When ordered In0.5Ga0.5BAs2 [Cm] (pressure: 2.5 GPa) is calculated with PET-MAD-S 1.6 (machine-learned potential), the atomic volume is 18 A^3/atom.

We ran PBEsol on ordered Cd0.5Hg0.5S0.25Te0.75 [P3m1] and found that its atomic volume is 32 A^3/atom.

We ran r2SCAN on PdNiPt2Ge2 [P-4m2] and found that its atomic volume is 15 A^3/atom.

We ran PBEsol on Al4ScY [Pmma] and found that its atomic volume is 19 A^3/atom.

We ran HSE06 on D0a TiCu3 and found that its atomic volume is 13 A^3/atom.

When ruthenium tetraphosphide [C222_1] is calculated with SevenNet-l3i5 (machine-learned potential), the atomic volume is 16 A^3/atom. Experiment gives RuP4 (P-1) a volume of 15.44 Å³/atom (diffraction).

We ran r2SCAN on Sn3CuNd [I4mm] (remark: not the ground state) and found that its atomic volume is 25 A^3/atom.

When ZnAg2F4 [I4/mmm] is calculated with BLYP, the atomic volume is 15 A^3/atom.

When T′-La-438 (pressure: 6 GPa) is calculated with PET-OMAD-S (machine-learned potential), the atomic volume is 13 A^3/atom. In the lab, La4Ni3O8 (I4/mmm) at ambient pressure shows a volume of 13.72 Å³/atom (diffraction).

When CuLa2N3 [Immm] is calculated with SevenNet-0 (machine-learned potential), the atomic volume is 15 A^3/atom.

When Y2GaAlN4 [C2/m] is calculated with r2SCAN, the atomic volume is 12 A^3/atom.

When Bi3PbO7 [C222_1] is calculated with PBEsol, the atomic volume is 15 A^3/atom.

When Pd2FeSe2 [Ibam] (under uniaxial strain of -1.6% in the [010] direction) is calculated with r2SCAN (remark: doubtful), the atomic volume is 17 A^3/atom.

We ran CHGNet 0.3.0 (machine-learned potential) on RbTe [P-62m] (pressure: 1 GPa) and found that its atomic volume is 44 A^3/atom.

We ran PBEsol on Ga2CoMgSr [P4/mmm] (alternating spin-up and spin-down (110) planes) and found that its atomic volume is 20 A^3/atom.

When Pb4CdSe5 [I4/mmm] (+1% (110) biaxial strain) is calculated with HSE06, the atomic volume is 29 A^3/atom.